Simulation summary

AgGaTe2 [I-42d] by PBEsol → formation energy -0.24 eV per atom; vs experiment: formation enthalpy -119.6 kJ/mol (298 K, EMF)
TaSiC2 [P3m1] by BLYP (remark: doubtful) → density of states within about 0.4 eV of the Fermi level 0.192 states/eV per atom
alpha-quartz silica(0001) slab, 9.1 Å thick layer by HSE06@PBE → electron affinity 4.10 eV; vs experiment: SiO2 (phase not stated): electron affinity 0.9 eV
Al₈Te₄SeS₃, 2D form by HSE06@PBE → calculated band gap 1.93 eV
Fe₃Ge(111) slab [Pm3̄m], 8.4 Å thick layer by MACE-MPA-0 (machine-learned potential) → surface energy 1.62 J/m²
rhombohedral germanium selenide by PET-OMAD-S (machine-learned potential) → bulk modulus 40 GPa; vs experiment: GeSe (Pnma): bulk modulus 37.9 GPa
WMoGe2Si2 [Cmmm], neutral Ge vacancy, 36-atom cell by r2SCAN → density of states within about 0.4 eV of the Fermi level 0.294 states/eV per atom
WMo2 [Fmmm], (010) surface, 4.4 Å film by PBEsol → work function 4.54 eV